{"formula": "NiAs-type palladium monotelluride", "case": "compare: mixture", "expt.": "volume 21.17 Å³/atom (diffraction), formation enthalpy -9 kcal/mol, or -0.195 eV/atom (298 K)", "xc": "LDA", "LDA equilibrium volume [Å³/atom]": 20.53, "E_form calculated within the LDA [eV/atom]": -0.379}
{"formula": "Y4Al2O9", "sg": "P21/c", "case": "compare: mixture", "expt.": "volume 13.60 Å³/atom (293 K, diffraction)", "xc": "LDA", "LDA equilibrium volume [Å³/atom]": 13.06, "E_form calculated within the LDA [eV/atom]": -3.746}
{"formula": "Sn₂CuSb₃", "sg": "#9", "case": "compare: mixture", "xc": "LDA", "LDA equilibrium volume [Å³/atom]": 30.28, "E_form calculated within the LDA [eV/atom]": 0.070}
{"formula": "copper germanium telluride", "sg": "#44", "case": "compare: mixture", "expt.": "Cu2GeTe3 (phase not stated): formation enthalpy -92 kJ/mol (298 K, EMF)", "xc": "LDA", "LDA equilibrium volume [Å³/atom]": 25.37, "E_form calculated within the LDA [eV/atom]": -0.044}
{"formula": "Ni₂Si₃", "sg": "#194", "case": "compare: mixture", "xc": "LDA", "LDA equilibrium volume [Å³/atom]": 12.48, "E_form calculated within the LDA [eV/atom]": -0.512}
{"formula": "Au₁₂Pd₅Ba₂", "sg": "#166", "case": "compare: mixture", "xc": "LDA", "LDA equilibrium volume [Å³/atom]": 18.36, "E_form calculated within the LDA [eV/atom]": -0.333}
{"formula": "Sn5Se4", "sg": "P21/c", "case": "compare: mixture", "xc": "LDA", "LDA equilibrium volume [Å³/atom]": 26.80, "E_form calculated within the LDA [eV/atom]": -0.289}
{"formula": "Ca3Bi2Te6", "sg": "R-3m", "case": "compare: mixture", "xc": "LDA", "LDA equilibrium volume [Å³/atom]": 31.37, "E_form calculated within the LDA [eV/atom]": -1.015}
{"formula": "L12 Co₃Ti", "sg": "#221", "case": "compare: mixture", "expt.": "volume 11.80 Å³/atom (diffraction)", "xc": "LDA", "LDA equilibrium volume [Å³/atom]": 10.62, "E_form calculated within the LDA [eV/atom]": -0.345, "maximum local magnetic moment (LDA) [Bohr magnetons]": 0.00}
{"formula": "ε-FeSi", "sg": "P213", "case": "compare: elements", "expt.": "formation enthalpy -19.2 kcal/mol (298 K, listed as formation energy)", "xc": "LDA", "LDA equilibrium volume [Å³/atom]": 10.42, "E_form calculated within the LDA [eV/atom]": -0.627, "maximum local magnetic moment (LDA) [Bohr magnetons]": 0.00}
{"formula": "α-germanium telluride", "case": "compare: structure", "expt.": "formation enthalpy -0.169 eV/atom (298 K); GeTe (Fm-3m): volume 27.16 Å³/atom (diffraction)", "xc": "LDA", "LDA equilibrium volume [Å³/atom]": 25.57, "E_form calculated within the LDA [eV/atom]": -0.089}
{"formula": "RhMg₆", "sg": "#63", "case": "compare: elements", "xc": "LDA", "LDA equilibrium volume [Å³/atom]": 19.40, "E_form calculated within the LDA [eV/atom]": -0.193}